First-principles data

Calculations on RbCaVI2Cl4 (space group C2) with DFT (PBEsol) yield a largest local spin magnetic moment μ$_{spin}$ of 1.867 Bohr magnetons and a mixing energy relative to RbCaVCl$_6$ and RbCaVI$_6$ in the P312 structure of -11.35 meV/atom.
With DFT (r2SCAN), we obtain for substitutional Sb on the Te site (site 5 of 5) in Sn$_4$Ge$_2$STe$_5$ (space group P3m1) (1 in 20) (remark: doubtful: the cells may differ in a second way, such as a distortion that only some of them made, so their differences needn't come from the stated change) a lattice parameter along the a axis of 4.349 Å and a c-axis lattice parameter of 21.86 Å.
With hybrid DFT (HSE06), we obtain for a neutral O interstitial defect in Pd$_3$Pt$_4$Mn (space group I4/mmm) (32-atom cell, from the pure elements) (remark: doubtful: it includes the strain energy of another functional's geometry) a formation enthalpy of 1.79 eV.
Calculations on Ta$_3$Ge$_2$ (space group P4/mbm) with DFT (r2SCAN) yield an E$_f$ of -0.32 eV per atom.
Calculations on neutral antisite Ga on the In sublattice in GaInMgTe$_4$ (space group I-4) (35-atom cell) with DFT (PBEsol) yield a calculated largest energy gap near the Fermi level of 1.254 eV and a calculated energy gap between occupied and unoccupied states of 1.254 eV.
With DFT (PBEsol), we obtain for substitutional As on the S site (site 4 of 4) in MoW$_3$S$_4$Se$_2$Te$_2$ (space group P3m1) (1 in 16) (remark: doubtful: it includes the strain energy of another functional's geometry) a substitutional energy of 1.67 eV.
Calculations on Ti (space group R-3m) with DFT (PBEsol) yield a V/N of 16.8 Å³/atom. Experimentally, Ti (P63/mmc) has a volume of 17.64 Å³/atom (diffraction).
Calculations on a neutral missing P atom (site 1 of 2) in Ga$_3$PAsSb (space group P1) (24-atom cell) with DFT (r2SCAN) yield a calculated energy gap between occupied and unoccupied states of 0.000 eV.
With DFT (r2SCAN), we obtain for a neutral N interstitial defect in RhLa$_2$Si$_3$ (space group P6/mmm) (24-atom cell) a DOS within ~0.4 eV of E$_F$ of 0.388 states/eV per atom.
Calculations on substitutional Bi on the Sn site (site 1 of 3) in Sn$_3$Ge$_5$ (space group Pmm2) (1 in 12) with r2SCAN+D3(BJ) yield a DOS within ~0.4 eV of E$_F$ of 0.169 states/eV per atom.
With hybrid DFT (HSE06), we obtain for GaAgTe$_2$ (space group P2$_1$/c) a V/N of 30.5 Å³/atom. In experiments on GaAgTe2 (I-42d), the volume is 29.51 Å³/atom (diffraction).
With EV93, we obtain for a (010)-oriented SnO surface (space group P2$_1$2$_1$2$_1$) (13.6 Å film) an ionization potential (IP) of 4.32 eV. In the lab, SnO (P4/nmm) shows an ionisation energy of 4.65 eV (film, p-type, measured in air, photoelectron spectroscopy in air).